Simulation summary

r²SCAN+D3(BJ) predicts that triclinic C11H7AuIN [P-1] (pressurized to 2 GPa) has a calculated minimum direct band gap of 2.583 eV.

vdW-DF-cx gives tetragonal MgCdHg2Se4 [I-42m] a calculated minimum direct band gap of 0.364 eV.

HLE17 gives monoclinic Sr2GeO2S2 [C2/m] a calculated minimum direct band gap of 2.550 eV.

PBEsol+D3(BJ) gives tetragonal SrCu2O4 [I41/a] a calculated minimum direct band gap of 0.808 eV.

DD-RSH-CAM predicts that Ca2Ta2O7 [Fd-3m] (+0.5% uniaxial strain along [110]) has a calculated minimum direct band gap of 4.550 eV.

HSE06 gives monoclinic Be2ZnSe3 [Cc] a calculated minimum direct band gap of 3.843 eV.

HSE06 gives tetragonal CsSrBi [P4/nmm] (pressurized to 1 GPa) a calculated minimum direct band gap of 1.526 eV and a median of the energy distribution of optical transitions of 3.836 eV.

DD-RSH-CAM predicts that monoclinic C7H4I2Se [P21/m] (at the lattice parameters of C7H4Br2Se) has a calculated minimum direct band gap of 1.865 eV.

revTPSS gives trigonal BaBiPO6 [P312] a calculated minimum direct band gap of 1.756 eV.

MS1 gives In2AlGaSe6 [R3m] (+1.5% uniaxial strain along [11-20], other dimensions held) a calculated minimum direct band gap of 0.872 eV.

SCAN predicts that MgTa2S4 [Imm2] (at 16 GPa) has a calculated minimum direct band gap of 0.603 eV.

HSE06 gives monoclinic Sr3MoO6 [C2/m] ([010] axis strained uniaxially by -2.25%) a calculated minimum direct band gap of 3.900 eV, a strain energy E_s of 3.167 meV atom⁻¹ and a tension-positive uniaxial stress of -2.926 GPa.

SCAN predicts that monoclinic CsBe4As2P [C2/m] has a calculated minimum direct band gap of 1.081 eV.

DD-r²SCANH gives monoclinic C7H5F2NO [P21] a calculated minimum direct band gap of 6.911 eV.

TASK predicts that cubic SiC2N4 [Pn-3m] ((111) in-plane biaxial strain of +1.2%) has a calculated minimum direct band gap of 5.588 eV.

r2SCAN predicts that monoclinic Cu2GeS3 has a calculated minimum direct band gap of 0.449 eV. Experiment gives it a band gap of 1.59 eV (exciton photoluminescence).